Computed values

Crystal & Symmetry & System & Theory & Remark & Result & experiment \\
\hline
H-LaBO3 & P2_1/m, #11 & - & HSE06+D3 & - & mean atomic volume 12.5 Å^3/atom & volume = 12.86 Å³/atom (diffraction) \\
YScB4 & P6/mmm & - & r2SCAN & - & bulk modulus B_0 180 GPa & - \\
Ruddlesden-Popper Ba2ZrO4 & - & - & HSE06, on the structure from r2SCAN+rVV10, of the electrons alone, at long wavelengths & - & HSE06 birefringence 0.028; n_HSE06 1.987 & - \\
Sr2ScSbO6 & P21/c & - & HSE06 & - & theoretical minimum direct band gap 5.80 eV; ρ 5.61 g cm⁻³; E_compound − E_competing phases -83 meV atom⁻¹ & Sr2ScSbO6 (tetragonal): density = 5.49 g/cm³ \\
chalcopyrite ZnGeP2 & I-42d & - & at 0 K, r2SCAN+rVV10 & - & largest clamped electro-optic coefficient 2.90 pm/V; largest product of refractive index cubed and clamped Pockels coefficient 98.9 pm/V; n³r^S/ε in the optimum orientation (ε ∥ applied field) 8.19 pm/V & - \\
Cd2SnSiP4 & I-4, #82 & - & r2SCANh & without LO-TO splitting & highest optical phonon frequency at Γ 464 1/cm & - \\
CdAsP & Pna21 & temperature: 300 & Boltzmann equation in the hybrid HSE06 & - & average lattice thermal conductivity at room temperature (HSE06) 7.07 W/(m·K); HSE06 Boltzmann-transport lattice thermal conductivity κ_l along the poorest-conducting direction at room temperature 6.28 W/(m·K); max/min LTC anisotropy at room temperature (DFT-HSE06 + BTE) 1.21; average fractional linewidth Γ/ω at room temperature from the HSE06 phonon BTE 1.16 %; off-diagonal fraction κ_OD/κ_L at room temperature from phonon Boltzmann transport at the HSE06 level 0.78 % & - \\
Ga4GeSb2Te & I-42m, #121 & - & strained cells' stresses (r2SCAN+rVV10) & - & P-wave modulus (AMSET input) 110 GPa & - \\
Ba2Rh12Sb7 & P-6, #174 & - & r2SCAN & - & formation enthalpy -0.54 eV atom⁻¹ & - \\
Ba3MoO6 & Fm-3m, #225 & gap: G0W0, wavelength: 450, height: 90 & MPB, on r2SCAN with the gap of G0W0 from r2SCAN & - & smallest centre-to-centre separation of a waveguide pair at λ = 450 nm 697 nm & - \\
MnIrSi & Pnma & - & r2SCAN & - & modulus of rigidity 92 GPa; elastic modulus 235 GPa & - \\
Zn3GaAlO6 & R3m & - & Boltzmann equation in r2SCAN & - & fraction of the phonon thermal conductivity carried by interband tunneling at room temperature (r2SCAN BTE) 2.00 %; highest-to-lowest directional ratio of lattice thermal conductivity κ_l at room temperature obtained by solving the BTE with r2SCAN force constants 1.56; lowest principal lattice thermal conductivity at room temperature from the phonon Boltzmann equation with r2SCAN force constants 10.21 W/(m·K); r2SCAN BTE mode-averaged phonon linewidth normalized by frequency at room temperature 1.90 %; average lattice thermal conductivity at room temperature from the Boltzmann transport equation with r2SCAN 14.02 W/(m·K); average lattice thermal conductivity at room temperature for a grain size of 20 nm (r2SCAN) 5.51 W/(m·K) & - \\
C14 TiZn2 & P6_3/mmc, #194 & - & r2SCAN, from the optical spectrum & - & free-carrier plasma frequency ω_p 3.55 eV & - \\
HgCd2S3 & Cc, #9 & temperature: 300, bands: hse06, carriers: electrons, doping: 18 & AMSET without the carriers' screening of phonons (r2SCAN's bands fitted to HSE06's, without spin-orbit coupling) & - & AMSET-calculated electron mobility μ_e at room temperature 231 cm²/Vs; μ_e (AMSET, 300 K, second-best axis) 227 cm²/Vs; polar optical phonon (POP) fraction of intrinsic electron scattering at room temperature 95 %; 1/τ_POP (electrons, pure crystal, 300 K) 49.9 per ps; AMSET electron mobility at room temperature for a carrier concentration of 10¹⁸ cm⁻³ 184 cm²/Vs; AMSET electrical conductivity at room temperature and an electron concentration of 10¹⁸ cm⁻³ 29 S/cm & - \\
Ta2Pd3Se8 & Pbam, #55 & - & Boltzmann equation in r2SCAN+rVV10 & - & fraction of the phonon thermal conductivity carried by interband tunneling at room temperature (r2SCAN BTE) 1.00 %; highest-to-lowest directional ratio of lattice thermal conductivity κ_l at room temperature obtained by solving the BTE with r2SCAN force constants 9.62; lowest principal lattice thermal conductivity at room temperature from the phonon Boltzmann equation with r2SCAN force constants 2.15 W/(m·K); r2SCAN BTE mode-averaged phonon linewidth normalized by frequency at room temperature 0.70 %; average lattice thermal conductivity at room temperature from the Boltzmann transport equation with r2SCAN 8.55 W/(m·K) & - \\
CaNiCrO(PO4)2 & Pnma, #62 & - & r2SCAN+U & - & ρ 3.57 g cm⁻³; E_compound − E_competing phases 6 meV atom⁻¹ & - \\
SrPtZn & Pnma, #62 & - & r2SCAN & - & net transport spin polarization along the majority-spin direction 0.00 %; smallest principal value of the plasma frequency tensor 3.76 eV; max. eigenvalue of the ω_p tensor 4.58 eV; ρλ product 20.7 10⁻¹⁶ Ω m²; ρλ along the best axis 16.9 10⁻¹⁶ Ω m²; ρ × λ (worst-case axis) 24.3 10⁻¹⁶ Ω m² & - \\
Sc2V3Si4 & P2_1/c, #14 & - & r2SCAN & - & formation enthalpy -0.78 eV atom⁻¹ & - \\
ZrTe4 & P2_1/m, #11 & - & r2SCAN+rVV10 & - & formation enthalpy -0.65 eV atom⁻¹ & - \\
ScTe5 & Cmcm, #63 & (021) facet & r2SCAN & - & surface energy γ 0.14 J/m2 & - \\
La7Ir5 & C2/m, #12 & - & optB86b-vdW & - & ρ 9.75 g cm⁻³; E_compound − E_competing phases 36 meV atom⁻¹; density of states at the Fermi level 0.62 per eV per atom & - \\
BaAuSn3 & I4mm, #107 & (100) facet & r2SCAN & - & surface energy γ 0.52 J/m2 & - \\
Al5S8 & F-43m, #216 & - & r2SCAN+rVV10, with independent particles & - & k_film(193 nm) 1.55; index of refraction of the film at 193 nm 3.48 & - \\
Ga4Sb3As & I-42m, #121 & (211) facet & r2SCAN+rVV10 & - & surface energy γ 0.78 J/m2 & - \\
CaSc2O4 & Cmce & - & HSE06 & - & theoretical bandgap energy 4.97 eV & - \\
scheelite-type ZrGeO4 & - & - & DD-RSH-CAM with spin-orbit coupling & - & theoretical bandgap energy 6.96 eV & - \\
BaW4O12 & Im-3m, #229 & temperature: 300 & HSE06 & - & τ_4ph⁻¹/τ_tot⁻¹ for heat-carrying phonons at room temperature (HSE06, Boltzmann equation) 10.3 %; Λ_50 at room temperature (phonon BTE, HSE06) 31.4 nm & - \\
Y4Co3Ga16 & P4/mmm, #123 & - & a learned potential, on slabs that it relaxed and DFT didn't & - & mean surface energy γ of the equilibrium morphology (slabs relaxed by ML force field, not by DFT) 1.50 J/m2; fractional contribution of the dominant facet family to the Wulff surface area, using MLFF-relaxed rather than DFT-relaxed slabs 21 %; Wulff shape flatness (MLIP-relaxed slabs, no DFT relaxation) 1.1; elongation of the Wulff construction from slabs optimized with a machine learning interatomic potential but not with DFT 1; ECS sphericity from MLFF-relaxed slabs without DFT relaxation 0.97 & - \\
Cs2Ag2TiS4 & P42/mcm & - & r2SCAN+rVV10 & - & ρ 4.46 g cm⁻³; E_compound − E_competing phases -53 meV atom⁻¹; cohesive energy 3.99 eV atom⁻¹ & - \\
MnTi2F9 & Cc, #9 & - & r2SCAN+U & - & modulus of rigidity 20 GPa; elastic modulus 42 GPa & - \\
MgCoF6 & R-3 & - & r2SCAN & without scattering by spins & phononic thermal conductivity κ_ph parallel to the crystallographic a axis at room temperature from the BTE at the r2SCAN level 4.84 W/(m·K); lattice thermal conductivity along the b axis at room temperature (BTE, r2SCAN) 4.84 W/(m·K); κ_ph ∥ c (300 K, BTE, r2SCAN) 6.66 W/(m·K); Tr(κ_L)/3 of the isotopically pure material at room temperature (BTE, r2SCAN functional) 5.45 W/(m·K); r2SCAN Boltzmann-transport lattice thermal conductivity κ_l along the best-conducting direction at room temperature 6.66 W/(m·K) & - \\
rhombohedral Fe2(SO4)3 & - & (01-12) facet & r2SCAN+U & - & surface energy γ 0.38 J/m2 & - \\